compound & space group & system & method & remark & result & observed \\
\hline
IrPt & R$\bar{3}$m & SL with (m, n) = (1, 1) & PW91 & - & electronic DOS in a window of about ±0.4 eV centered on the Fermi energy 1.374 states/eV per atom & - \\
Li2Al3Ag3 & Pmmn & 2 + 2 superlattice & DFT-PBEsol & - & electronic DOS in a window of about ±0.4 eV centered on the Fermi energy 0.288 states/eV per atom & - \\
In$_{3}$NPAs & P3m1 & - & PET-OMat-S (machine-learned potential) & - & formation energy per atom 0.03 eV atom⁻¹ & - \\
In$_{4}$AsPSb$_{2}$ & P$\bar{4}$2m & SL with (m, n) = (1, 1) & SCAN & doubtful: it includes the strain energy of another functional's geometry & formation energy per atom -0.23 eV atom⁻¹ & - \\
molybdenum(IV) telluride (MoTe$_{2}$) & - & 2D sheet, bilayer, 180° twist, Te on top of Te & DFT-PBEsol & - & ionisation energy 4.03 eV & - \\
FeTeS & Pmn21 & - & DFT-PBEsol & doubtful & average distance d$_{avg}$ from Te to the 4 nearest atoms 2.508 Å & - \\
gallium(II) selenide (GaSe) & - & 2D sheet & LAK & doubtful: it includes the strain energy of another functional's geometry & formation energy per atom -0.68 eV atom⁻¹ & - \\
BiInSeTe2 & - & sheet, two layers, parallel, Te over Se & PBE+D3(BJ) & doubtful & E$_{vac}$ − E$_{CBM}$ 5.07 eV & - \\
ZrTiSi$_{2}$N$_{4}$O$_{2}$ & P1 & SL with (m, n) = (1, 1) & DFT-PBEsol & - & mean atomic volume 14.3 Å^3/atom & - \\
GaBiSb$_{2}$Se$_{6}$ & P1 & SL with (m, n) = (2, 2) & RPBE & - & calculated band gap E$_{g}$ 0.84 eV & - \\
WMoSe$_{2}$S$_{2}$ & P$\bar{6}$m2 & SL with (m, n) = (2, 2) & GFN1-xTB (tight binding) & - & second-order elastic constant C$_{33}$ 78.61 GPa; second-order elastic constant C$_{44}$ 9.35 GPa; largest normal-mode wavenumber at the simulation cell's Brillouin-zone center 436.2 cm-1; Poisson's ratio from the Hill-averaged bulk and shear moduli 0.267 & - \\
Sn$_{2}$SiGeC$_{4}$ & P3m1 & SL with (m, n) = (2, 2) & PBEsol+D3(BJ) & - & direction-averaged hole mass m$_{h}$ (harmonic mean) 0.400 mₑ & - \\
magnesium germanium diphosphide (MgGeP$_{2}$) & I$\bar{4}$2d & - & DFT-PBE & - & direction-averaged hole mass m$_{h}$ (harmonic mean) 0.250 mₑ & - \\
Li2NbBiO6 & R-3 & 1 + 1 superlattice & HSE06@PBE & - & calculated band gap E$_{g}$ 2.70 eV & - \\
MgCdZn$_{2}$O$_{4}$ & P3m1 & SL with (m, n) = (1, 1) & PBE+D3 & doubtful: it includes the strain energy of another functional's geometry & formation energy per atom -1.61 eV atom⁻¹ & - \\
InSbSeTe$_{2}$ & - & 2D sheet, bilayer, 0° twist, Te atop Te & MACE-MPA-0+D3(BJ) (machine-learned potential) & - & interlayer binding energy of the bilayer 0.268 J/m² & - \\
In$_{2}$PAs & P$\bar{4}$m2 & - & DFT-PBEsol & - & second-order elastic constant C$_{44}$ 37.95 GPa; Poisson's ratio from the Hill-averaged bulk and shear moduli 0.295; calculated Vickers hardness (empirical relation) 4.320 GPa; polycrystalline longitudinal sound velocity 4.350 km/s; speed of sound (shear waves, polycrystal) 2.344 km/s; Debye temperature Θ$_{D}$ from the average sound velocity 260.5 K & - \\
Ag2Se & Fm-3m & - & PBEsol+D3(BJ) & - & mean atomic volume 19.9 Å^3/atom & Ag2Se (P212121): volume 19.80 Å³/atom (diffraction) \\
CuTaO$_{3}$ & R$\bar{3}$c & - & MACE-MPA-0 (machine-learned potential) & - & second-order elastic constant C$_{44}$ 81.09 GPa; largest normal-mode wavenumber at the simulation cell's Brillouin-zone center 809.1 cm-1; Poisson's ratio from the Hill-averaged bulk and shear moduli 0.343; polycrystalline longitudinal sound velocity 5.943 km/s; speed of sound (shear waves, polycrystal) 2.903 km/s; Debye temperature Θ$_{D}$ from the average sound velocity 431.6 K & - \\
InBiPBr & - & 2D sheet, two monolayers in the same orientation, bismuth above bromine & PBE+D3(BJ) & doubtful & electronic DOS in a window of about ±0.2 eV centered on the Fermi energy 0.214 states/eV per atom & - \\
Co$_{3}$Ni & Imm2 & - & SevenNet-l3i5 (machine-learned potential) & - & Debye temperature Θ$_{D}$ from the average sound velocity 412.7 K & - \\
KTlTeCl6 & F-43m & 1 + 1 superlattice & PET-OMat-S (machine-learned potential) & - & mean atomic volume 31.1 Å^3/atom & - \\
CoNiSi$_{2}$Ge$_{2}$ & R$\bar{3}$m & SL with (m, n) = (2, 2) & DFT (LDA) & - & electronic DOS in a window of about ±0.4 eV centered on the Fermi energy 0.254 states/eV per atom & - \\
rutile niobium(IV) oxide & P4$_{2}$/mnm & - & DFT-PBEsol & - & mean atomic volume 11.6 Å^3/atom & NbO2 (I41/a): volume 11.69 Å³/atom (diffraction) \\